{"compound": "B2NAs", "space_group": "P3m1", "method": "DFT-PBE", "formation energy from the elements [eV atom⁻¹]": 0.18}
{"compound": "rutile molybdenum dioxide", "method": "DFT-PBEsol", "magnetic moment per atom [Bohr magnetons per atom]": 0.62}
{"compound": "Sc3InN4", "space_group": "P4/mmm", "method": "SevenNet-0 (machine-learned potential)", "V/N [Å^3/atom]": 11.8}
{"compound": "trigonal barium disilicide", "space_group": "P-3m1", "method": "PET-OMat-S (machine-learned potential)", "remark": "without LO-TO splitting", "maximum zone-center phonon frequency (no LO-TO splitting) [1/cm]": 388, "measured": "BaSi2 (orthorhombic, Pnma): highest zone-centre phonon 486 cm⁻¹ (film, Raman microscopy)"}
{"compound": "tin selenide", "system": "2D slab, +4.8% biaxial strain in its plane", "method": "SevenNet-0 (machine-learned potential)", "strain energy per atom [meV atom⁻¹]": 22.05, "mean normal membrane stress (tension positive) [N/m]": 1.359}
{"compound": "hexagonal tin disulfide", "space_group": "P63/mmc", "method": "r²SCAN+rVV10", "energy difference ΔE with respect to the P63mc phase [meV atom⁻¹]": 313.6}
{"compound": "orthorhombic C2 Si3", "space_group": "Imm2", "system": "at 20 GPa", "method": "RPBE", "near-Fermi-level density of states (DOS, window half-width ≈ 0.2 eV) [states/eV per atom]": 0.160}
{"compound": "trigonal Hf1 In2 Mg1 O6", "space_group": "P-3m1", "system": "+1.5% uniaxial strain along [11-20]", "method": "optB88-vdW", "remark": "doubtful", "orientationally averaged effective hole mass (harmonic average) [m_e]": 2.019}
{"compound": "H2NiO2", "space_group": "P-3m1", "method": "DFT (LDA)", "highest spin moment of any atom [μ_B]": 1.558, "measured": "ordered moment 2 μB (beta, brucite type, powder, for Ni, neutron diffraction)"}
{"compound": "tetragonal Cd1 O2 Zn1", "space_group": "P-4m2", "method": "DFT-PBEsol", "lowest zone-center optical phonon frequency (negative if imaginary) [1/cm]": 93.59}
{"compound": "cubic Cd1 Li2 Pb1", "space_group": "Fm-3m", "method": "MACE-MPA-0 (machine-learned potential)", "bulk modulus B0 [GPa]": 27}
{"compound": "orthorhombic chromium diantimonide", "space_group": "Pnn2", "method": "LAK", "magnetic moment per atom [Bohr magnetons per atom]": 0.00, "measured": "CrSb2 (I4/mcm): saturation moment per atom 0.4 μB (saturation moment)"}
{"compound": "tetragonal In1 Li1 O1", "space_group": "P4/mmm", "system": "+0.8% biaxial strain in the (110) plane", "method": "PET-MAD-S 1.6 (machine-learned potential)", "lowest zone-center optical phonon frequency (negative if imaginary) [1/cm]": 142.1}
{"compound": "alpha-NaFeO2-type potassium bismuth sulfide", "method": "PBE+D4", "remark": "without LO-TO splitting", "maximum zone-center phonon frequency (no LO-TO splitting) [1/cm]": 253}
{"compound": "trigonal Ga1 S1 Se1 Tl1", "space_group": "P3m1", "system": "+1.5% biaxial strain in the (0001) plane", "method": "PBE+D3(BJ)", "strain energy per atom [meV atom⁻¹]": 2.770, "half-trace of the in-plane stress tensor (compression negative) [GPa]": 1.171}
{"compound": "monoclinic Cs1 Ga6 Rb1", "space_group": "Cm", "method": "DFT-PBEsol", "V/N [Å^3/atom]": 25.2}
{"compound": "ScGaAlN3", "space_group": "I4mm", "method": "DFT-PBE", "formation energy from the elements [eV atom⁻¹]": -0.96}
{"compound": "monoclinic Mo4 Se3 Te5", "space_group": "Pm", "method": "HSE06@PBE", "theoretical bandgap energy [eV]": 1.05}
{"compound": "triclinic Ge7 N16 Si5", "space_group": "P1", "method": "HSE06@PBE", "theoretical min. direct gap [eV]": 4.889}
{"compound": "rhombohedral Co1 Mn1 S1 Se1", "space_group": "R3m", "method": "DFT-PBEsol", "theoretical bandgap energy [eV]": 0.00}
{"compound": "cubic Al3 N4 Ti1", "space_group": "P-43m", "method": "DFT-PBE", "near-Fermi-level density of states (DOS, window half-width ≈ 0.2 eV) [states/eV per atom]": 0.522}
{"compound": "trigonal Ag4 Cl1 I3", "space_group": "P3m1", "system": "+3% shear strain between [1-100] and [0001]", "method": "PBE+D3(BJ)", "strain energy per atom [meV atom⁻¹]": 0.401, "shearing stress [GPa]": 0.137}
{"compound": "rhombohedral lithium bifluoride", "space_group": "R-3m", "method": "PET-MAD-S 1.6+D3(BJ) (machine-learned potential)", "V/N [Å^3/atom]": 8.2}
{"compound": "trigonal In8 N5 P3", "space_group": "P3m1", "method": "DFT-PBE", "formation energy from the elements [eV atom⁻¹]": 0.11}
{"compound": "Ga1 In1 Se2", "system": "2D slab, +1.6% uniaxial strain along a shortest lattice vector", "method": "DFT-PBE", "strain energy per atom [meV atom⁻¹]": 1.250, "uniaxial stress (tension positive) [N/m]": 0.824}
{"compound": "YTiO2S", "space_group": "P4/mmm", "method": "DFT-PBE", "V/N [Å^3/atom]": 14.7}
{"compound": "trigonal Mg3 O8 Zn5", "space_group": "P3m1", "system": "P3m1 order with 12% unlike pairs", "method": "DFT (r2SCAN)", "remark": "doubtful: it includes the strain energy of another functional's geometry", "energy difference ΔE with respect to the P3m1 arrangement having 25% dissimilar-atom pairs [meV atom⁻¹]": 1.132}
{"compound": "rhombohedral Al1 Ga1 N2", "space_group": "R3m", "system": "+3% biaxial strain in the (0001) plane", "method": "DFT (LDA)", "lowest zone-center optical phonon frequency (negative if imaginary) [1/cm]": 183.7}
{"compound": "orthorhombic yttrium tantalate", "space_group": "Imm2", "method": "hybrid DFT (HSE06)", "remark": "doubtful: it includes the strain energy of another functional's geometry", "energy relative to the Pmn21 ordering [meV atom⁻¹]": -0.001}
{"compound": "orthorhombic Hf1 O8 Ti2 W1", "space_group": "Cmm2", "method": "DFT-PBEsol", "formation energy from the elements [eV atom⁻¹]": -2.87}
{"compound": "CaZrAg2Pb2", "space_group": "P-62m", "system": "at 2 GPa", "method": "MACE-MPA-0+D3(BJ) (machine-learned potential)", "V/N [Å^3/atom]": 22.4}
{"compound": "trigonal Al2 In1 N3", "space_group": "P3m1", "system": "-3% uniaxial strain along [1-100], other dimensions held", "method": "DFT-PBEsol", "strain energy per atom [meV atom⁻¹]": 10.43, "uniaxial tensile stress (negative in compression) [GPa]": -9.109}